DFT results

| Compound | Space group | System | Functional | V/N [A^3/atom] | experiment |
|---|---|---|---|---|---|
| NaLi<sub>2</sub>SbBr<sub>6</sub> | R-3, no. 148 | - | PBEsol | 28 | - |
| Rb4H3Cl | Pm-3m | - | PET-OMAD-S (machine-learned potential) | 30 | - |
| In2NAs | P3m1 | - | r2SCAN | 21 | - |
| full-Heusler FeCo<sub>2</sub>Ge | - | -0.8% axial strain in the [111] direction | MS0 | 11 | - |
| SrPt<sub>2</sub>ZnMg | I-4m2, no. 119 | - | LDA | 19 | - |
| PtRhCuAl<sub>3</sub> | Pmm2, no. 25 | - | HSE06 | 16 | - |
| ordered Mg<sub>0.2</sub>Cd<sub>0.8</sub>S | I-4, no. 82 | - | r2SCAN+D4 | 25 | - |
| TaSi<sub>4</sub>GeC<sub>4</sub> | Cm, no. 8 | - | PET-OMat-S (machine-learned potential) | 13 | - |
| CaCo3SnGe | P-6m2 | - | PBEsol | 16 | - |
| Zr<sub>2</sub>N<sub>2</sub>S | I4/mmm, no. 139 | - | AM05 | 20 | Zr2N2S (P-3m1): volume 14.43 Å³/atom (diffraction) |
| Sc<sub>2</sub>NiBi | Amm2, no. 38 | - | r2SCAN+rVV10 | 21 | - |
| Al<sub>2</sub>InP<sub>3</sub> | P6<sub>3</sub>22, no. 182 | (10-10)-plane biaxial strain: -1.2% | HSE06 | 17 | - |
| NaAlSiSe4 | I-4 | - | AM05 | 26 | - |
| Zn<sub>2</sub>SnSe<sub>4</sub> | I-4, no. 82 | pressure: 3 GPa | r2SCAN | 24 | - |
| Li<sub>2</sub>AgBiBr<sub>6</sub> | R3, no. 146 | (0001)-plane biaxial strain: +2% | r2SCAN | 28 | - |
| Cu3Au-type Ni<sub>3</sub>Sn | - | - | PBEsol | 12 | volume 13.03 Å³/atom (diffraction) |
| CaCuZnAl | R3m, no. 160 | - | PBEsol | 20 | - |
| BaTaNbO<sub>6</sub> | Cm, no. 8 | - | r2SCAN+SOC | 16 | - |
| HgZnSi<sub>2</sub>Bi<sub>4</sub> | I-4, no. 82 | - | PBEsol | 32 | - |
| Sc<sub>3</sub>In<sub>2</sub>GaN<sub>6</sub> | P3m1, no. 156 | - | HISS | 14 | - |
| GaBAs<sub>2</sub> | P-4m2, no. 115 | - | PET-OMAD-S+D3(BJ) (machine-learned potential) | 17 | - |
| MgHf<sub>2</sub>N | C2/m, no. 12 | - | PET-OMAD-S (machine-learned potential) | 17 | - |
| ordered Si<sub>0.5</sub>Sn<sub>0.25</sub>Ge<sub>0.25</sub> | Cc, no. 9 | - | PBEsol | 24 | - |
| TiIrCuGa | F-43m, no. 216 | - | r2SCAN | 14 | - |